Simulation summary

Compound	Space group	Case	Functional	Remark	Result	measured
Li4TiCO6	C2	-1% biaxial strain in the (001) plane	r²SCAN	-	longest O–neighbour distance in the first coordination sphere 1.932 angstrom; (001) out-of-plane strain 1.478 %	-
InS	-	sheet, +1.6% uniaxial strain in its plane, at right angles to a shortest lattice vector, other dimensions held	PBEsol+D3(BJ)	-	E_vac − E_VBM 6.20 eV	-
GaB6P7	R3m	-	r²SCAN	doubtful	density of states within about 0.4 eV of the Fermi energy 0.054 states/eV per atom	-
HfWTi2O8	Imm2	-0.8% uniaxial strain along [010]	SevenNet-l3i5 (machine-learned potential)	-	average volume per atom 11.6 Å³/atom	-
Zr2Ni	I4/mcm	-	PBEsol	doubtful	ħω_p,c 3.218 eV	-
B2 PdMn	-	-	RPBE	-	average volume per atom 15.6 Å³/atom	volume 15.63 Å³/atom (diffraction)
BaPbSn2O6	P4/mmm	+0.5% uniaxial strain along [001]	PBE0	-	computed band gap 3.43 eV	-
CdZnSSe	P3m1	-2.4% uniaxial strain along [0001], other dimensions held	PBEsol	-	average nearest-neighbor distance 2.420 angstrom; minimum first-shell coordination distance d_min of Cd 2.482 angstrom; longest Cd–neighbour distance in the first coordination sphere 2.558 angstrom	-
Co2Ni	Cm	-	PET-OMat-S (machine-learned potential)	-	average volume per atom 10.8 Å³/atom	-
ZrSnS4	-	ultrathin sheet, +2.4% uniaxial strain in its plane, at right angles to a shortest lattice vector	r²SCAN	-	total energy per atom referenced to zero strain 4.101 meV/atom; in-plane uniaxial stress (+ tensile, − compressive) 1.415 N/m	-
silver metagermanate	Pmmn	-	r²SCAN	doubtful	density of states within about 0.4 eV of the Fermi energy 0.059 states/eV per atom	-
lutetium niobate	P-4m2	-	SevenNet-l3i5 (machine-learned potential)	without LO-TO splitting	highest optical phonon frequency at Γ 650 1/cm	-